Computed values

Within HSE06, MgHfIrGa (F-43m) (remark: without LO-TO splitting) is found to have a highest optical phonon frequency at Γ of 311 cm⁻¹.

SnGeSeTe (R3m) (at 1 GPa) was studied in r2SCAN, where its atomic volume equals 27.4 Å³ per atom.

Within mBEEF, Zr4NiCu (I422) is found to have a formation enthalpy of -0.24 eV/atom.

Ti$_{2}$AlN (R3m) was studied in r²SCAN+D3(BJ), where its mean density of states in a window of roughly ±0.4 eV centred on E$_{F}$ equals 0.422 states/eV per atom.

Within PET-OMat-S+D3(BJ) (machine-learned potential), Al$_{7}$NP$_{3}$As$_{3}$ (R3m) is found to have an atomic volume of 19.8 Å³ per atom.

Ta$_{2}$NiSi$_{2}$ (Immm) was studied in AM05 (remark: doubtful: it includes the strain energy of another functional's geometry), where its formation enthalpy equals -0.76 eV/atom.

NbVO$_{5}$ (P4/nmm) (at 9 GPa) was studied in PBEsol+U, where its atomic volume equals 12.4 Å³ per atom.

Al$_{4}$CO$_{4}$ (Cmc2$_{1}$) (+2.25% uniaxial strain along [001]) was studied in HSE06+BSE, where its real part of the complex refractive index at 589 nm with excitonic effects equals 1.912. In the lab, unstrained Al4CO4 (orthorhombic) shows a refractive index of 1.985 (at 589 nm, least principal value).

ordered Sc$_{0.6}$Ga$_{0.2}$Al$_{0.2}$N (I4mm) was studied in HSE06, where its formation enthalpy equals -1.43 eV/atom.

Within r2SCAN, MgSi$_{2}$ (R-3m) (on the lattice of MgGe2) is found to have a mean density of states in a window of roughly ±0.2 eV centred on E$_{F}$ of 0.267 states/eV per atom, a ⟨v$_{F}$⟩ of 6.896 10⁵ m/s, a direction-averaged ω$_{p}$ of 4.301 eV, an intraband plasma energy for polarisation parallel to the basal plane of 3.674 eV, an intraband plasma energy for polarisation parallel to the c axis of 5.338 eV and a ρ$_{0λ}$ averaged over transport directions of 20.43 10⁻¹⁶ Ω m².

Y$_{2}$AlSi$_{3}$ (Imm2) was studied in HSE06, where its calculated electronic band gap equals 0.00 eV.

K$_{3}$InCl$_{6}$ (R-3) was studied in PBEsol, where its atomic volume equals 30.4 Å³ per atom. In the lab, K3InCl6 (P21/c) shows a volume of 27.65 Å³/atom (295 K, diffraction).

ordered LiMg$_{0.5}$Zn$_{0.5}$As (P-4m2) was studied in BLYP, where its electron band mass equals 0.07 m_e.

Within rVV10, Se$_{5}$S$_{3}$ (P1) (at 6 GPa) is found to have a lowest ω$_{opt}$(Γ) (< 0 if imaginary) of 33.60 cm⁻¹.

RhNbO4 (I41md) was studied in PBEsol, where its atomic volume equals 11.1 Å³ per atom.

Within r2SCAN, C16 Zr$_{2}$Ni (I4/mcm) (+2.25% uniaxial strain along [110]) is found to have a unit-cell parameter a of 6.486 Å, a unit-cell edge length c of 5.229 Å, a ρ of 7.287 g/cm³, a mean distance to the closest neighbouring atom of 2.708 Å, a d$_{min}$(Zr–first shell) of 2.725 Å and a longest Zr–X distance (X = first-shell neighbor) of 3.492 Å. Measurements on unstrained Zr2Ni (I4/mcm) find a density of 7.234 g/cm³ (single crystal, 293 K). Measurements on unstrained Zr2Ni (tetragonal, I4/mcm) find a = 6.425, c = 5.299 Å (X-ray diffraction).

NS$_{2}$O (P-1) was studied in PBEsol+D3 (remark: doubtful: it includes the strain energy of another functional's geometry), where its formation enthalpy equals -0.21 eV/atom.

FLaS2Sr (#129) was studied in vdW-DF-cx, where its calculated electronic band gap equals 0.20 eV.

PbCoCu$_{2}$O$_{4}$ (P4/mmm) was studied in r2SCAN, where its atomic volume equals 13.4 Å³ per atom.

Within PET-OMAD-S (machine-learned potential), NbRhSn (F-43m) is found to have a K$_{0}$ of 154 GPa.

Within r2SCAN, Y2PtAg (Fm-3m) is found to have a mean density of states in a window of roughly ±0.2 eV centred on E$_{F}$ of 0.608 states/eV per atom, a ⟨v$_{F}$⟩ of 5.762 10⁵ m/s, a G$_{VRH}$ of 33.27 GPa, a Hill-averaged Young's modulus of 89.55 GPa, a C$_{11}$ of 140.9 GPa and a C$_{12}$ of 74.81 GPa.

Within EAM (force field), FePdPt$_{2}$ (P4/mmm) (+0.75% uniaxial strain along [110]) is found to have an E$_{strain}$ of 0.514 meV atom⁻¹ and a stress along the uniaxial loading direction (positive for tension) of 1.563 GPa.

Within r2SCAN, BaVPO$_{6}$ (P312) is found to have a m$_{h}$* (harmonic average over directions) of 1.391 m_e.

Within HSE06, RbZnSb (F-43m) is found to have a calculated electronic band gap of 0.00 eV.